Calculated properties

compound & space group & system & functional & result & observed \\
\hline
Ba₂AuP & Fm-3m, cubic & temperature: 600, bands: hse06, carriers: holes, doping: 19 & phonons at Γ and the response to a field (r2SCAN+rVV10) & εs (AMSET input) 31.5; ħω_po 26 meV & - \\
ScZrTi & P-6m2, hexagonal & - & r2SCAN+rVV10 & formation enthalpy 0.07 eV/atom & - \\
GaI & Cmcm & - & HSE06, on the structure from rev-vdW-DF2, of the electrons alone, at long wavelengths & birefringence at the HSE06 level 0.092; refractive index from the HSE06 hybrid functional 2.911 & - \\
Ba₂CaSb₂ & Pnma, orthorhombic & - & r2SCAN+rVV10 & formation enthalpy -1.29 eV/atom & - \\
NaTl-type LiZn & - & spin-orbit: if heavy & anisotropic Eliashberg theory in r2SCAN & anisotropic Eliashberg Tc with the r2SCAN functional (incl. SOC correction, if any) 0.6 K & - \\
PbPdO₂ & I4/mmm, tetragonal & - & r2SCAN meta-GGA & mass density 8.10 g/cm3; E_compound − E_competing phases 40 meV per atom; crystal binding energy relative to isolated atoms 4.04 eV/atom & - \\
BiIr2SbS2 & P21 & - & r2SCAN with the gap of HSE06, with independent particles & k_film(365 nm) 2.24; film n at 365 nm 3.93 & - \\
YPS & Pnma, orthorhombic & - & AMSET without the carriers' screening of phonons (r2SCAN's bands fitted to HSE06's, with spin-orbit coupling) & hole mobility at 900 K (AMSET) 4 cm²/(V s); maximum p-type power factor at 900 K from AMSET 8.6 μW/(cm K²); thermoelectric power from AMSET for 10¹⁹ holes/cm³ at 900 K 418 uV/K; figure of merit zT at 900 K and optimal hole doping, using an assumed value of κl 0.51; hole mobility μh at 900 K along the second-highest-mobility axis (AMSET) 4 cm²/(V s); intrinsic hole–polar-phonon scattering rate at 900 K 283.3 per ps & - \\
K2CdGeSe4 & I-42m & - & r2SCANh & calculated VBM–CBM gap 2.78 eV & - \\
Ca7Si16O39 & P-3 & - & r2SCAN meta-GGA & calculated smallest valence-to-conduction band separation at the same k-point 5.94 eV & - \\
RhIrAl₆ & P-6m2, hexagonal & - & r2SCAN meta-GGA & V/N 15.2 Å³/atom & - \\
RbWSbO₆ & Ima2, orthorhombic & - & r2SCAN meta-GGA & formation enthalpy -2.08 eV/atom & - \\
Cs2K2PdPtC4 & P41212 & - & HSE06 hybrid DFT & calculated smallest valence-to-conduction band separation at the same k-point 2.14 eV & - \\
LiLaYAuO₆ & P2₁, monoclinic & element: Au & r2SCAN, harmonic & softest optical mode frequency at the Γ point (r2SCAN, negative for an unstable mode) 76 cm^-1; highest Γ-point phonon frequency without LO-TO splitting (r2SCAN) 635 cm^-1; lowest cell-doubling phonon frequency (r2SCAN, negative if imaginary) 55 cm^-1; frequency of the leading phonon instability in r²SCAN (negative, 0 if no mode is unstable) 0 cm^-1; ω_max (r2SCAN) 665 cm^-1; r2SCAN phonon frequency averaged over all modes 331 cm^-1 & - \\
zinc-blende BeO & - & - & an optimally tuned hybrid & calculated VBM–CBM gap 10.49 eV & BeO (wurtzite, P63mc): band gap 10.6 eV \\
CaHfSb(001) surface & P4/nmm, tetragonal & - & r2SCAN meta-GGA & E_vac − EF 2.32 eV & - \\
YMg₃Rh & P2₁/m, monoclinic & - & r2SCAN meta-GGA & rigidity modulus 21 GPa; Young modulus 56 GPa & - \\
orthorhombic Y₃Ge₅ & - & - & r2SCAN meta-GGA & mass density 6.08 g/cm3; E_compound − E_competing phases 0 meV per atom; crystal binding energy relative to isolated atoms 4.74 eV/atom; DOS(EF) 0.35 per eV per atom & - \\
ScHfB₄ & P6/mmm, hexagonal & - & r2SCAN meta-GGA & magnetic moment 0.00 μ_B/atom & - \\
HfMoTe2SeS & P-3m1 & temperature: 300, bands: hse06 & Boltzmann transport at a constant relaxation time (r2SCAN's bands fitted to HSE06's, with spin-orbit coupling) & thermopower of the undoped material at 300 K -180 uV/K & - \\
BeCl2 & I-43m & - & PBE0 & calculated smallest valence-to-conduction band separation at the same k-point 8.77 eV; mass density 1.67 g/cm3; E_compound − E_competing phases 23 meV per atom & BeCl2 (α): density 1.9 g/cm³ \\
LiBeN & P4/nmm, tetragonal & - & r2SCAN+rVV10 & magnetic moment 0.00 μ_B/atom & - \\
PtSnSe & R3, rhombohedral & - & HSE06 with spin-orbit coupling & offset of the lowest direct bandgap above the fundamental bandgap (HSE06 hybrid functional with spin–orbit interaction) 0.28 eV; HSE06 band gap reduction due to spin-orbit coupling -0.01 eV & - \\
PdAgAu(100) surface & Cmmm, orthorhombic & - & r2SCAN meta-GGA & specific surface energy 1.31 J/m2 & - \\